1. KAgGeF6 (space group F-43m), Sb substituting for Ge, 1 in 4: GGA-PBEsol (remark: doubtful: it includes the strain energy of another functional's geometry) substitutional energy 1.5 eV
2. Mg4SeTe3 (space group P-4m2), P substituting for Se, 1 in 4: r2SCAN meta-GGA net magnetic moment of the simulation cell (spin only) 1 μB, maximum atom-resolved spin moment 0.314 μB
3. GeSe, neutral Se vacancy in a sheet, 36-atom cell: GGA-PBE (remark: doubtful) EA 3.7 eV
4. Zn<sub>5</sub>S<sub>2</sub>Se<sub>2</sub>Te (100) (space group Imm2), 4.0 Å thick: optB88-vdW EA 3.5 eV
5. rock-salt NbC (space group Fm-3m), (001) surface, 6.7 Å film: GGA-PBE electronic DOS in a window of about ±0.2 eV centered on the Fermi energy 0.398 states/eV per atom
6. Zn<sub>6</sub>SSe<sub>5</sub> (010) (space group Cm), 12.1 Å thick: GGA-PBE EA 4.0 eV
7. B1 NaCl: GGA-PBEsol a 5.594 angstrom [observed: a = 5.64 Å (298 K)]
8. sillimanite (Al<sub>2</sub>SiO<sub>5</sub>) (space group Pnma), chromium dopant on a silicon site, site fraction 1/4: GGA-PBE net magnetic moment of the simulation cell (spin only) 2 μB, maximum atom-resolved spin moment 1.778 μB
9. Ta<sub>2</sub>NiBa<sub>3</sub>O<sub>9</sub> (space group P-3m1), neutral vacancy on the oxygen sublattice (next to 2 Ta), 30 atoms per supercell: WC (remark: doubtful: the moment doesn't fit the electron count, so bands are partly filled on this k-mesh) net magnetic moment of the simulation cell (spin only) 3.449 μB, maximum atom-resolved spin moment 1.442 μB
10. L11 CuNi (11-20), 7.4 Å thick: RPBE (remark: doubtful: it includes the strain energy of another functional's geometry) specific surface energy 2.1 J/m2
11. Zn<sub>2</sub>CdMgO<sub>4</sub> (space group R3m): MACE-MPA-0 (machine-learned potential) elastic stiffness constant C<sub>44</sub> 28.21 GPa, Poisson's ratio (Voigt–Reuss–Hill average) 0.353
12. BaAgAs (space group P63/mmc), (11-20) surface, 6.8 Å film: HSE06+D3(BJ) IP 3.9 eV
13. NbTa<sub>2</sub>Ge<sub>6</sub> (001) (space group C222), 20.4 Å thick: GGA-PBEsol electronic DOS in a window of about ±0.2 eV centered on the Fermi energy 0.578 states/eV per atom
14. C2Si3 (space group Cm): GGA-PBEsol ρ 3.072 g/cm³, mean NN distance 1.817 angstrom, a 10.43 angstrom, b-axis lattice constant 2.740 angstrom, unit cell dimension c 9.225 angstrom, conventional unit-cell parameter β 117.3 degrees
15. perovskite MgKF<sub>3</sub> (space group Pm-3m), aluminum dopant on a magnesium site, site fraction 1/7: r2SCAN meta-GGA (remark: doubtful: it includes the strain energy of another functional's geometry) substitutional energy 4.3 eV
16. PdNi (10-10) (space group P-3m1), 9.3 Å thick: GGA-PBE electronic DOS in a window of about ±0.2 eV centered on the Fermi energy 1.629 states/eV per atom, near-E<sub>F</sub> spin polarization -69.73 %, maximum atom-resolved spin moment 0.826 μB